Computed values

vacancy-ordered double perovskite Cs2WCl6 in Fm-3m; r2SCAN+U+rVV10 (remark: without LO-TO splitting); highest-frequency Γ mode without LO–TO splitting 335 cm-1 [observed: highest zone-centre phonon = 345 cm⁻¹ (powder, Raman)]
HfZrTiPd4As4 in Pm, monoclinic; HSE06 + SOC; 300 K conductivity-to-relaxation-time ratio (undoped) 18 ×10¹⁸ per Ω m s; 600 K conductivity-to-relaxation-time ratio (undoped) 19 ×10¹⁸ per Ω m s; 900 K conductivity-to-relaxation-time ratio (undoped) 22 ×10¹⁸ per Ω m s
ZnBeSe2 in I-42d, tetragonal; r2SCAN; maximum TSM electromechanical coupling k² 0.2 %; maximum clamped-film piezoelectric constant e31,f 0.11 C/m²; (e31,f²/ε)_max 0.2 GPa
Gd2W4O15 in P21/c; r2SCAN and HSE06; electronic dielectric constant 3.17; ionic dielectric constant 4.95; n 1.78; Δn 0.049; below-gap reflectance 0.079; clamped-ion polarisability 34.4 Å³ per formula unit
VOF3 in P21/c, monoclinic, holes in the valence band; HSE06 + SOC (remark: The holes are so heavy that they may hop rather than move in bands, which the calculation assumes); thermoelectric power at 300 K and a carrier density of 1e+18 cm⁻³ 813 uV/K; thermoelectric power at 300 K and a carrier density of 1e+19 cm⁻³ 615 uV/K; thermoelectric power at 300 K and a carrier density of 1e+20 cm⁻³ 417 uV/K; thermoelectric power at 300 K and a carrier density of 1e+21 cm⁻³ 218 uV/K
K2Fe2O(AsO4)2 in Pnma, orthorhombic; HSE06; electronic dielectric constant 3.13; n 1.77; Δn 0.150; below-gap reflectance 0.077; clamped-ion polarisability 21.9 Å³ per formula unit
AuAsO3 in C2/m, holes; HSE06 + SOC; thermoelectric power at 300 K and a carrier density of 1e+18 cm⁻³ 478 uV/K; thermoelectric power at 300 K and a carrier density of 1e+19 cm⁻³ 288 uV/K; thermoelectric power at 300 K and a carrier density of 1e+20 cm⁻³ 114 uV/K; thermoelectric power at 300 K and a carrier density of 1e+21 cm⁻³ 29 uV/K
TaMn2B4 in Immm; PBEsol; resistivity ρ at 300 K 12.0 micro-ohm cm
Ti2FePtSb2 in I-42d, tetragonal, at 300 K; r2SCAN; 50% thermal conductivity accumulation frequency 56 cm-1; 90% thermal conductivity accumulation frequency 138 cm-1
La2MgTiO6 in P21/c, monoclinic; r2SCAN; mean force-constant self-term for La 181 N/m; mean force-constant self-term for Mg 188 N/m; mean force-constant self-term for Ti 343 N/m; mean force-constant self-term for O 171 N/m
HoAsSe in Pnma, orthorhombic, at 300 K; r2SCAN; median phonon mean free path for heat conduction 18 nm; median group speed of heat-conducting phonon modes 2.0 km s⁻¹; median lifetime of the phonons responsible for heat conduction 9.7 ps
BaPt5 in P6/mmm, hexagonal; PBEsol + SOC; (1/ρ)(dρ/dT) at 300 K 0.35 % per K; electrical resistivity at 77 K 5.3 micro-ohm cm; 8 nm wire resistivity at 300 K along the best of three axes 30 micro-ohm cm; current-weighted electron mean free path at 300 K 7.0 nm; τ_Drude (300 K) 14 fs; electronic part of the thermal conductivity at 300 K derived from the electrical resistivity via the W–F law 28 W/m·K